Calculated properties

InGaAl2O6 in R3 / DFT-PBE / a-axis length 5.052 Å / cell length c 13.73 Å / mass density 5.493 g/cm^3 / nearest-neighbor distance averaged over all atoms 1.929 Å / smallest first-neighbour distance of oxygen 1.881 Å / longest O–X distance (X = first-shell neighbor) 2.171 Å
Ti in Im-3m / DFT (LDA) / volume per atom 15.9 Å³ per atom; vs observed: volume 17.68 Å³/atom (298 K, diffraction)
orthorhombic PbSi$_4$CGe$_4$ in No. 44, (001)-plane biaxial strain: +2% / DFT (r2SCAN) / computed band gap 0.00 eV
trigonal SrAlGeH in No. 156 / DFT (LDA) / conduction-band effective mass 0.22 m_e
tetragonal NaSr$_2$SiI in No. 99, uniaxially strained by -2% along [001] / DFT-PBEsol / a-axis length 6.081 Å / cell length c 5.574 Å / mass density 2.845 g/cm^3 / nearest-neighbor distance averaged over all atoms 3.000 Å / smallest first-neighbour distance of strontium 3.060 Å / longest Sr–X distance (X = first-shell neighbor) 3.416 Å
Nb2WMoO8 in Pmmm / DFT-PBEsol / volume per atom 11.2 Å³ per atom
In2Ga3As5 in C2 / DFT (r2SCAN) / conduction-band effective mass 0.04 m_e
monoclinic GeSi$_2$ in No. 12, (001)-plane biaxial strain: -4.5% / GFN1-xTB (tight binding) / strain energy 52.92 meV atom⁻¹ / mean in-plane stress (negative in compression) -8.660 GPa
Li2FeP2Se6 in P312 / DFT-PBE / volume per atom 22.5 Å³ per atom
orthorhombic SnGe$_2$O$_6$ in No. 21, keeping the TiGe$_2$O$_6$ lattice / MACE-MPA-0 (machine-learned potential) (remark: without LO-TO splitting) / highest optical phonon frequency at Γ 958 cm⁻¹
orthorhombic Mg$_3$CdN$_2$I$_2$ in No. 35, uniaxially strained by +1.6% along [010] / PET-OMat-S (machine-learned potential) / strain energy 1.775 meV atom⁻¹ / σ (uniaxial, tension positive) 1.546 GPa
cubic WTe$_2$ (tungsten telluride) in No. 205 / WC / computed band gap 0.00 eV; vs observed: WTe2 (1T' monolayer, Pmn21): band gap 0.06 eV (monolayer, film, ARPES)
Ge3SiO8 in P2/m, +2.4% biaxial strain in the (010) plane, other dimensions held / DFT-PBEsol / hole effective mass (harmonic mean over directions) 1.358 m_e / mean in-plane stress (negative in compression) 10.39 GPa
orthorhombic TaVO$_5$ in No. 25, keeping the TaNbO$_5$ lattice / hybrid DFT (HSE06) / computed band gap 1.99 eV
orthorhombic CuAl$_5$ in No. 59 / LAK / average DOS within approximately ±0.4 eV of the Fermi level 0.360 states/eV per atom
tetragonal SrPbTi$_2$O$_6$ in No. 123 / HSE03 / computed smallest direct gap 3.054 eV
orthorhombic NiIn$_4$ in No. 68 / DFT-PBEsol / volume per atom 22.0 Å³ per atom
orthorhombic Ta$_2$TiSi$_6$ in No. 21 / DFT-PBEsol / longest Ta–X distance (X = first-shell neighbor) 2.767 Å
In2GaAlS6 in P-6m2, at 1 GPa / DFT-PBEsol / a-axis length 3.945 Å / cell length c 15.21 Å / mass density 4.200 g/cm^3 / nearest-neighbor distance averaged over all atoms 2.423 Å / smallest first-neighbour distance of indium 2.641 Å / longest In–X distance (X = first-shell neighbor) 2.647 Å
tetragonal AgIrCo$_2$ in No. 123 / DFT-PBE (remark: doubtful: it includes the strain energy of another functional's geometry) / heat of formation 0.40 eV/atom
trigonal Cs$_4$RhCuC$_4$ in No. 164 / PET-OMat-S (machine-learned potential) / compression modulus 30 GPa
LaYCr2O6 in R3, at 2.5 GPa / RPBE / net magnetization 0.00 μ_B/atom
tetragonal RuIrNiAl$_3$ in No. 99 / SCAN (remark: doubtful: it includes the strain energy of another functional's geometry) / heat of formation -0.96 eV/atom
monoclinic ordered Ta$_{1.5}$Nb$_{0.5}$O$_5$ in No. 6, +1.5% strain along [001], no Poisson relaxation / DFT-PBE / nearest-neighbor distance averaged over all atoms 1.945 Å / smallest first-neighbour distance of oxygen 1.873 Å / longest O–X distance (X = first-shell neighbor) 2.248 Å